Computed values

GGA-PBE run on YSc2InN4 [I4/mmm], -3% uniaxial strain along [110] finished: a = 4.630 Å, c = 9.399 Å, calculated density = 5.766 g/cm3, mean NN distance = 2.315 Å, smallest first-neighbour distance of indium = 2.315 Å, longest In–neighbour distance in the first coordination sphere = 2.360 Å
rev-vdW-DF2 run on HfO2 [P-3m1] finished: cell volume per atom = 13.5 Å³ per atom [lab value: HfO2 (P21/c): volume 11.53 Å³/atom (diffraction)]
PBE+D3(BJ) run on beta-bismuth monoiodide, initial symmetry C2/m, configuration 1 finished: cell volume per atom = 39.4 Å³ per atom [lab value: volume 39.78 Å³/atom (diffraction)]
RPBE run on CdHgSTe [P4/mmm] (remark: doubtful) finished: Fermi velocity averaged over the Fermi surface = 6.806 10⁵ m/s
RPBE run on Sn2SiGe3 [Imm2, #44], (001)-plane biaxial strain: -1% finished: DOS within ~0.2 eV of E_F = 0.041 states/eV per atom
GGA-PBE run on ordered Ga0.5Al0.5N [Cm, #8], (001)-plane biaxial strain: -2% finished: m_h* (harmonic average over directions) = 0.601 mₑ, strain energy = 10.55 meV per atom, mean in-plane stress σ_∥ (positive = tensile) = -7.624 GPa
rev-vdW-DF2 run on 2H-WSe2 [P63/mmc], +1.5% biaxial strain in the (0001) plane, other dimensions held finished: m_h* (harmonic average over directions) = 0.834 mₑ, strain energy = 6.231 meV per atom, mean in-plane stress σ_∥ (positive = tensile) = 3.229 GPa [lab value: WSe2 (single layer, P63/mmc): hole mass 0.54 m_e (monolayer, film, ARPES)]
GGA-PBE run on CoVO4 [Cmmm], +2% biaxial strain in the (100) plane finished: a = 6.187 Å, length of lattice vector b = 6.445 Å, c = 2.895 Å, calculated density = 5.002 g/cm3, mean NN distance = 1.897 Å, smallest first-neighbour distance of oxygen = 1.883 Å
GGA-PBEsol run on Pb2F3Cl [R3m, #160] (remark: without LO-TO splitting) finished: maximum zone-center phonon frequency (no LO-TO splitting) = 297 cm^-1
SevenNet-l3i5 (machine-learned potential) run on chalcopyrite MgSiN2 [I-42d] finished: shear modulus (VRH average) = 97.91 GPa, isotropic Young's modulus in the Voigt–Reuss–Hill (VRH) scheme = 247.9 GPa, elastic stiffness c11 = 293.2 GPa, elastic stiffness c12 = 104.2 GPa, elastic stiffness c13 = 149.7 GPa, elastic stiffness c33 = 204.2 GPa [lab value: MgSiN2 (Pna21): shear modulus 113 GPa (powder), Young's modulus 281 GPa (powder)]
GGA-PBEsol run on h-scandium nitride [P63/mmc, #194], -2% [0001] uniaxial strain finished: cell volume per atom = 13.0 Å³ per atom [lab value: unstrained ScN (Fm-3m): volume 10.94 Å³/atom (diffraction)]
SevenNet-0+D3(BJ) (machine-learned potential) run on SnTiN2Cl2 [Pmm2] finished: formation enthalpy = -0.99 eV per atom
GGA-PBEsol run on ordered In0.5Ga0.5Te [R-3m, #166] finished: cell volume per atom = 26.8 Å³ per atom
PET-OMAD-S (machine-learned potential) run on ordered CdS0.25Se0.5Te0.25 [C2/m, #12] finished: K_0 = 60 GPa
GGA-PBE run on Ca2MnVO6 [P4/mmm, #123] finished: DOS within ~0.2 eV of E_F = 0.212 states/eV per atom, spin polarization near the Fermi level = -29.14 %
r2SCAN meta-GGA run on B2 CoFe [Pm-3m, #221], under an applied pressure of 7.5 GPa finished: DOS within ~0.2 eV of E_F = 0.366 states/eV per atom, spin polarization near the Fermi level = -25.46 %, maximum spin magnetic moment on a single atom = 3.045 Bohr magnetons [lab value: CoFe (Pm-3m) at ambient pressure: ordered moment 2.9 μB (for Fe)]